* N8 Pb1 Si5 in R3̄m, +4.5% biaxial strain parallel to (0001), zero out-of-plane strain: DFT-PBE energy relative to the unstrained cell 68.46 meV/atom, mean in-plane stress, positive in tension 23.02 GPa
* Al2 N4 Nb1 O2 Ta1 in P1, biaxially strained by -2% in the (001) plane: DFT-PBE lattice constant a 5.342 Å, lattice constant b 5.716 Å, lattice constant c 5.927 Å, density 4.259 g/cm³, mean distance to the nearest neighbour 1.829 Å, shortest distance from Al to its first shell of neighbours 1.765 Å
* ordered W₀.₅Mo₀.₅ in P2₁/m: PBE+rVV10L density of states within about 0.2 eV of the Fermi level 0.535 states/eV per atom, mean Fermi velocity 7.171 10⁵ m/s
* Au2In in I4/mmm: DFT-PBEsol elastic constant C33 236.9 GPa, elastic constant C44 22.23 GPa, Poisson's ratio (Hill average) 0.422, longitudinal speed of sound in a polycrystal 3.049 km/s, transverse speed of sound in a polycrystal 1.123 km/s, elastic Debye temperature 142.9 K
* InTe in P63/mmc: PBE+D3(BJ) shear modulus (Hill average) 12.77 GPa, Young's modulus (Hill average) 32.30 GPa, elastic constant C11 49.99 GPa, elastic constant C12 16.32 GPa, elastic constant C13 10.65 GPa
* CdI₂ (cadmium iodide), isolated sheet, biaxially strained in plane by +4%: HSEsol electron affinity 3.68 eV
* Nb1 S2 Se2 W1 in P3m1: DFT-PBE density of states within about 0.2 eV of the Fermi level 0.459 states/eV per atom
* SnGe₅ (tin germanide) in Imm2, biaxially strained by +0.8% in the (100) plane: MACE-MPA-0 (machine-learned potential) volume 25.4 Å³/atom
* N4 Nb1 O4 Ta3 in Cm, biaxially strained by +2% in the (001) plane: HSE06@PBE computed band gap 3.33 eV
* TaTe₂ (tantalum telluride) in P6₃/mmc: DFT (LDA) lowest optical phonon at the zone centre (negative if imaginary) 28.54 cm⁻¹
* Mg₃Zr₂O₇ (magnesium zirconium oxide) in Cmc2₁, in the Mg₃Ti₂O₇ lattice: DFT (r2SCAN) computed band gap 4.92 eV
* ordered HgTe₀.₂₅Se₀.₇₅ in P4̄3m: PET-OMAD-S (machine-learned potential) shear modulus (Hill average) 13.63 GPa, Young's modulus (Hill average) 37.30 GPa, elastic constant C11 57.13 GPa, elastic constant C12 42.42 GPa, elastic constant C44 20.57 GPa, Poisson's ratio (Hill average) 0.369
* Li7TaO6 in R3, -0.75% uniaxial strain along [1-100]: HSE06@PBE computed band gap 6.39 eV
* SnS2, sheet: hybrid DFT (HSE06) electron affinity 5.24 eV
* ordered In₀.₅Al₀.₅Sb in P3m1: DFT (LDA) volume 30.8 Å³/atom
* ordered Ge₀.₇Si₀.₃ in Imm2: DFT (r2SCAN) hole mass (harmonic mean over directions) 0.122 m_e
* Re1 S2 Te2 V1 in P6̄m2, under 1 GPa pressure: rev-vdW-DF2 density of states within about 0.2 eV of the Fermi level 0.696 states/eV per atom, spin polarisation near the Fermi level -19.94 %, largest spin moment on one atom 0.720 μB
* ordered Ga₀.₅Al₀.₅P in Pmc2₁, shear strain of +1.12% between the [010] and [001] directions: GFN1-xTB (tight binding) energy relative to the unstrained cell 0.226 meV/atom, shear stress 0.318 GPa
* Gd2O3 in P-4m2: LDA+U largest spin moment on one atom 6.857 μB
* Ge1 Ni1 Pd1 Si1 in Pm, under 6 GPa pressure: WC density of states within about 0.4 eV of the Fermi level 0.273 states/eV per atom
* ordered In₀.₄Ga₀.₆As in I4̄m2: DFT (LDA) volume 24.3 Å³/atom
* 3R-MoS2 in R3m: DFT (r2SCAN) (remark: doubtful: it includes the strain energy of another functional's geometry) formation energy -0.99 eV/atom [measured: MoS2 (P63/mmc): formation enthalpy = -65.8 kcal/mol (298 K, crystalline, fluorine bomb calorimetry)]
* BaLaZn₂Ge₂ (barium lanthanum zinc germanide) in P6̄m2, in the BaSrZn₂Ge₂ lattice: DFT-PBE mean distance to the nearest neighbour 2.836 Å, mean distance from the La site to its 12 nearest neighbours 3.317 Å
* LiAg3Ir2O6 in C2/m: MACE-MPA-0 (machine-learned potential) volume 13.1 Å³/atom [measured: volume = 12.60 Å³/atom (298 K, diffraction)]
* normal spinel Mg2SnO4 in Fd-3m: DFT-PBEsol formation energy -2.31 eV/atom
* rock-salt AgCl in Fm3̄m, in the NaCl lattice: DFT-PBE (remark: without LO-TO splitting) highest zone-center phonon 70 cm-1 [measured: unstrained AgCl (Fm-3m): highest zone-centre phonon = 119 cm⁻¹ (25 K, far-infrared reflection)]
* Ta₅V₃N₈ (tantalum vanadium nitride) in Fmm2, shear strain of +1.12% between the [001] and [100] directions: DFT-PBE density of states within about 0.4 eV of the Fermi level 0.126 states/eV per atom, energy relative to the unstrained cell 0.898 meV/atom, shear stress 2.510 GPa
* Hf₃SnO₈ (hafnium tin oxide) in Amm2: DFT-PBE computed smallest direct gap 2.883 eV
* RuCoNi2Si8 in R3m, at 4 GPa: DFT (r2SCAN) density of states within about 0.4 eV of the Fermi level 0.234 states/eV per atom
* Bi1 Br6 Sb1, isolated sheet: WC ionization potential 6.63 eV
* ordered Si₀.₅Sn₀.₅ in Imm2, biaxially strained by +2.4% in the (001) plane: DFT-PBEsol volume 27.4 Å³/atom
* PtPdGe₂ (platinum palladium germanide) in Pmc2₁: SevenNet-l3i5 (machine-learned potential) shear modulus (Hill average) 24.78 GPa, Young's modulus (Hill average) 69.60 GPa